{"compound": "ScBN2", "space_group": "P3m1, no. 156", "method": "HSE06 hybrid DFT", "calculated direct band gap [eV]": 3.328}
{"compound": "AgLi7O4", "space_group": "Cm, no. 8", "system": "on the lattice of NaLi7O4", "method": "HSEsol", "calculated direct band gap [eV]": 3.739}
{"compound": "CaCdZnS3", "space_group": "P3m1, no. 156", "system": "-2% biaxial strain in the (0001) plane", "method": "HSE06 hybrid DFT", "calculated direct band gap [eV]": 2.424}
{"compound": "ZrGeSi2O8", "space_group": "P2/m, no. 10", "system": "+1% biaxial strain in the (100) plane", "method": "r2SCAN meta-GGA", "calculated direct band gap [eV]": 2.021}
{"compound": "hexagonal H2CdO2", "method": "HSE06 hybrid DFT", "calculated direct band gap [eV]": 3.730}
{"compound": "YScGaN3", "space_group": "Imm2", "method": "WC", "calculated direct band gap [eV]": 1.570}
{"compound": "Tl2Na2PBr", "space_group": "P4mm, no. 99", "system": "on the lattice of Cs2Na2PBr", "method": "DFT-LDA", "calculated direct band gap [eV]": 0.427}
{"compound": "K2BiCPO7", "space_group": "P2_1/m, no. 11", "system": "+4.5% uniaxial strain along [100], other dimensions held", "method": "HSE06@PBE", "calculated direct band gap [eV]": 5.419}
{"compound": "Cs2NiF6", "space_group": "Fm-3m", "method": "HSE06 hybrid DFT", "calculated direct band gap [eV]": 4.316}
{"compound": "Ga2TeSe", "space_group": "P3m1, no. 156", "system": "+0.8% uniaxial strain along [11-20]", "method": "HSE06@PBE", "calculated direct band gap [eV]": 0.488, "lab value": "GaTe0.5Se0.5 (alloy, monoclinic, C2/m): band gap 1.8 eV (nanostructure, photoluminescence)"}
{"compound": "In5AlP6", "space_group": "P-4m2, no. 115", "method": "DFT (PBE)", "calculated direct band gap [eV]": 0.979}
{"compound": "willemite-II Si3N4", "system": "+1% biaxial strain in the (001) plane", "method": "DFT (PBE)", "calculated direct band gap [eV]": 4.146, "lab value": "unstrained Si3N4 (c (cubic), Fd-3m): band gap 4.8 eV"}
{"compound": "WO3", "space_group": "P4/nmm", "method": "B3PW91", "calculated direct band gap [eV]": 1.940, "lab value": "WO3 (P21/c): smallest direct gap 3.5 eV (direct optical gap, photoelectrochemical)"}
{"compound": "Zn2AsBr", "space_group": "P2, no. 3", "method": "GLLB-SC", "calculated direct band gap [eV]": 1.029}
{"compound": "Ge3N4", "space_group": "P31c, no. 159", "system": "-0.5% biaxial strain in the (0001) plane", "method": "HSE06@PBE", "calculated direct band gap [eV]": 4.145}
{"compound": "ZnSiN2", "space_group": "R3m, no. 160", "system": "-2.4% biaxial strain in the (0001) plane", "method": "GW (G0W0@PBE)", "calculated direct band gap [eV]": 2.169}